First-principles data

L12 Pt3Ni (Pm-3m) (+1% biaxial strain in the (001) plane) was studied in SevenNet-l3i5 (machine-learned potential), where its total energy per atom referenced to zero strain equals 2.047 meV atom⁻¹ and its ⟨σ$_∥$⟩ (tension positive) equals 2.185 GPa. Within r2SCAN, Ga$_2$LuAlO$_6$ (No. 146) (remark: doubtful: it includes the strain energy of another functional's geometry) is found to have an E$_{form}$ of -2.86 eV/atom. strontium carbide-II (-3% strain along the [001] axis, no transverse cell relaxation) was studied in LDA, where its harmonic average of the effective mass of holes over crystal directions equals 2.940 m0. Within PBE, Ba$_2$SrTi$_3$O$_9$ (No. 164) (uniaxially strained by -3% along [11$\bar{2}$0]) is found to have an electron band mass of 0.58 m0. Measurements on unstrained GeO2 (P42/mnm) find a volume of 9.26 Å³/atom (diffraction). rutile GeO2 (P42/mnm) (-0.5% biaxial strain in the (001) plane) was studied in PBEsol, where its V/N equals 9.4 Å³/atom. Within SCAN, a sheet of W2SSe3 (+1% uniaxial strain in its plane, at right angles to a shortest lattice vector) is found to have a harmonic average of the effective mass of holes over crystal directions of 0.387 m0, a total energy per atom referenced to zero strain of 1.188 meV atom⁻¹ and a uniaxial membrane stress (negative in compression) of 1.285 N/m. luzonite-type Ga$_3$InN$_4$ was studied in PET-OMat-S (machine-learned potential), where its V/N equals 12.8 Å³/atom. Within SevenNet-l3i5+D3(BJ) (machine-learned potential), Cu$_2$SnGeO$_6$ (No. 146) (remark: without LO-TO splitting) is found to have a highest optical phonon frequency at Γ of 627 cm⁻¹.